Calculated properties

According to GGA-PBEsol, a (114)-oriented orthorhombic Pd4InSi surface [No. 62] has a surface energy per unit area of 1.41 J m⁻².

According to r²SCAN, orthorhombic Hf3Co4Ge2Si2 [No. 71] has a bulk elastic modulus of 180 GPa.

At the r²SCAN level, a (311)-oriented cubic Mg6SiO8 surface [No. 225] (remark: may be polar) shows a surface energy per unit area of 2.23 J m⁻².

According to rev-vdW-DF2, Co3Se4 [C2/m] has a V/N of 15.9 Å^3/atom. When Co3Se4 (C2/m) is measured, the volume is 16.29 Å³/atom (diffraction).

According to r2SCAN+rVV10, cubic K3Sb has a shear modulus of 9 GPa and an elastic modulus of 22 GPa.

At the r²SCAN level, cubic Ag2MoO4 shows a bulk elastic modulus of 84 GPa.

At the r²SCAN level, orthorhombic Sr2Au3Ga5 [No. 72] shows a computed electronic band gap with the voids filled by H atoms of 0.00 eV.

At the r²SCAN level, the (010) surface of HfVO4 [C2/m] shows a surface energy per unit area of 1.02 J m⁻².

At the r2SCAN+rVV10 level, chalcopyrite CdGeAs2 [I-42d] shows a mass density of 5.58 g/cm3, an E_hull (compound itself excluded from the hull) of -15 meV atom⁻¹ and an E_coh of 3.01 eV atom⁻¹. When it is measured, the density is 5.6 g/cm³ (chalcopyrite, 298 K, crystalline).

According to r²SCAN, a (001)-oriented monoclinic CsNaZn3O4 surface [No. 8] has a surface energy per unit area of 0.47 J m⁻².

At the r2SCAN+rVV10 level, Fe3CoGa [R-3m] shows a V/N of 11.7 Å^3/atom.

At the HSE level, cubic ordered AlSb0.875P0.125 [No. 216] shows a net spin moment of 0.00 μB/atom.

At the r²SCAN level, hexagonal Ti2Ni3Be [No. 194] shows a V/N of 11.8 Å^3/atom.

At the r²SCAN level, the (111) surface of cotunnite-type CaH2 [Pnma] shows a surface energy per unit area of 0.67 J m⁻².

At the r²SCAN level, Mg9Si5 [P63/m] shows a net spin moment of 0.00 μB/atom.

According to r²SCAN, a (10-13)-oriented hexagonal Hf4GaN2 surface [No. 194] has a surface energy per unit area of 2.02 J m⁻².

At the r2SCAN+rVV10 level, rock-salt PbPo shows a heat of formation of -0.33 eV atom⁻¹.

According to r²SCAN, tetragonal Ba4Nb4O11 [No. 123] has a bulk elastic modulus of 162 GPa.

At the r2SCAN+U level, rhombohedral NiTiTeO6 [No. 146] shows a shear modulus of 96 GPa and an elastic modulus of 237 GPa.

At the r²SCAN level, tetragonal Fe7Al [No. 139] shows a largest atomic magnetic moment of 2.70 μ_B, a spontaneous magnetization of 2.16 T, an absolute spin polarisation at the Fermi level of 27 % and an energy by which FM order is favored over the best competing order of 89 meV per magnetic atom.

At the r²SCAN level, C15 NbCo2 [Fd-3m] shows a bulk elastic modulus of 210 GPa.

According to G0W0@HSE06, rhombohedral Zn2In2O5 [No. 160] has a minimum direct energy gap E_g from HSE06-based G₀W₀ of 3.21 eV and a smallest vertical gap relative to the band gap E_g, both from HSE06-based G₀W₀ of 0.00 eV.

According to r²SCAN, tetragonal NaCaBN2 [No. 119] has a heat of formation of -1.02 eV atom⁻¹.

According to r²SCAN, orthorhombic BaSi [No. 63] has a bulk elastic modulus of 35 GPa.